First-principles data

r2SCAN+rVV10 run on CsHg3Bi (Cmcm) finished: volume per atom = 32.8 Å3/atom
DFT (r2SCAN) run on tetragonal Zr3SiO8 (I-42m) finished: maximum zone-center phonon frequency without the nonanalytic correction = 847 cm^-1, dominant Raman peak position (120–400 cm⁻¹ window) = 353 cm^-1, Raman scattering efficiency of the strongest peak in the 120–400 cm⁻¹ range = 87.0 10⁻⁹ per cm and steradian, area of the dominant Raman band in the 120–400 cm⁻¹ window normalised to the whole-spectrum area = 19 %, total Raman efficiency S_tot in the 120–400 cm⁻¹ window without LO lines = 160.1 10⁻⁹ per cm and steradian
r2SCAN+rVV10 run on orthorhombic TiSe5 (Cmcm) finished: magnetic moment = 0.00 Bohr magnetons per atom
hybrid DFT (HSE06) run on tetragonal AgCuHgSiS4 (I-4) finished: theoretical smallest valence-to-conduction band separation at the same k-point = 1.50 eV
Boltzmann equation in r2SCAN run on La2AgP2O (C2/m) finished: proportion of κ_L due to wave-like phonon tunnelling at 300 K (Boltzmann equation, r2SCAN) = 5.73 %, ratio of maximum to minimum directional lattice thermal conductivity at 300 K from the Boltzmann transport equation with the r2SCAN functional = 2.77, r2SCAN BTE phonon thermal conductivity κ_ph in the direction of poorest heat conduction at 300 K = 1.63 W m-1 K-1, mean relative spectral width of the phonon modes at 300 K from Boltzmann transport theory at the r²SCAN level = 2.12 %, r2SCAN direction-averaged lattice thermal conductivity κ_L at 300 K = 2.84 W m-1 K-1
the Boltzmann equation for a metal (r2SCAN, scaled by Ziman's formula, with PBEsol's spin-orbit correction) run on orthorhombic CaAuGa (Pnma) finished: ρ_ph(77 K) from Ziman's formula (r2SCAN, with any SOC correction) = 7.56 micro-ohm cm
r2SCAN+rVV10 run on orthorhombic Sc2Se3 (Fddd) finished: lattice thermal conductivity along the most conductive direction at 300 K (BTE, r2SCAN) = 4.79 W m-1 K-1
DFT (r2SCAN) run on (10-11)-oriented hexagonal ordered Hf0.5Zr0.5 surface (P-6m2) finished: surface formation energy = 1.85 J/m2
PBEsol+DMFT at 600 K with no U on the anions, paramagnetic, at long wavelengths run on monoclinic SrFeP2O7 (P2_1/c) finished: static electronic refractive index (DFT+DMFT) = 1.71
DFT-PBEsol run on Sc7Ga2Te2 (Imm2), wavelength: 633, thickness: 10 finished: CIELAB b* = 6, chroma C* = 7, total solar absorptance of a smooth, flat surface = 51 %, luminous transmittance in daylight (10 nm film) = 34 %, hyperbolic bandwidth = 0.00 eV, absolute reflectance anisotropy between polarizations at 633 nm = 3 points
phonons alone in r2SCAN, at 300 K run on tetragonal La4Bi3Te (I4/mmm) finished: mean free path of conduction electrons at 300 K with the r2SCAN meta-GGA = 12.1 nm
DFT (r2SCAN) run on orthorhombic Na3Ag (Pmmn) finished: volume per atom = 26.7 Å3/atom
DFT (r2SCAN) run on 12R-Ba4ZrRu3O12 finished: formation energy = -2.45 eV atom⁻¹
DFT (r2SCAN) run on NaScSi2O6 pyroxene finished: magnetic moment = 0.00 Bohr magnetons per atom
hybrid DFT (HSE06) run on tetragonal ordered Hg0.75Zn0.25Te (I-42m) finished: theoretical VBM–CBM gap = 0.40 eV
r2SCAN with the coupling to phonons run on monoclinic Y2IrGa (P2_1/m) finished: r2SCAN Sommerfeld coefficient = 13.55 mJ/(mol K²)
PBEsol, with HSE06's band energies run on InAlTe3 (Cc) finished: mobility of holes along the most favourable axis, computed using full matrix elements = 200 cm² V⁻¹ s⁻¹, abs(S) at n_h = 10¹⁸ cm⁻³ (same model) = 380 μV/K, HSE06 valence-band density-of-states mass = 0.50 m_e, weighted electron mobility μ(m*_DOS/m_e)^(3/2) = 51 cm² V⁻¹ s⁻¹, product of the hole mobility and the 3/2 power of the relative DOS effective mass = 39 cm² V⁻¹ s⁻¹, μ_amb = 69.7 cm² V⁻¹ s⁻¹
r2SCAN+U run on monoclinic HfVO4 (C2/m) finished: ρ_calc = 6.25 g/cm3, formation energy ΔE_cp relative to the most competing phases = 48 meV/atom
time-dependent r2SCAN run on zinc-blende GeSi (F-43m) finished: main EELS peak energy (TDDFT) = 16.6 eV
hybrid DFT (HSE06) run on Ba3In2O6 (I4/mmm) finished: theoretical smallest valence-to-conduction band separation at the same k-point = 2.84 eV, theoretical fundamental gap including spin–orbit effects = 2.10 eV [expt.: band gap = 2.8 eV (tetragonal, powder)]
DFT (r2SCAN) run on triclinic Gd2AsO5 (P-1) (remark: the magnetic order is undecided) finished: magnetic moment = 0.00 Bohr magnetons per atom
full matrix elements in PBEsol, on HSE06's bands run on tetragonal AgAl3Sb2Te2 (P-4m2) finished: μ_h from full matrix elements = 360 cm² V⁻¹ s⁻¹
r2SCAN+U run on tetragonal Mn3Pt34O40 (I4/mmm) (remark: the magnetic order is undecided) finished: magnetic moment = 0.12 Bohr magnetons per atom
r2SCAN, with independent particles run on tetragonal Fe2CoAl (P4/nmm) finished: thin-film extinction coefficient (k) at λ = 193 nm = 1.60, 193 nm refractive index (RI) of the film = 1.69